Simulation summary

compound; symmetry; functional; volume [Å³/atom]; experiment
orthorhombic Au2La4O9; Pbcn; DFT (r2SCAN); 16; volume = 15.46 Å³/atom (diffraction)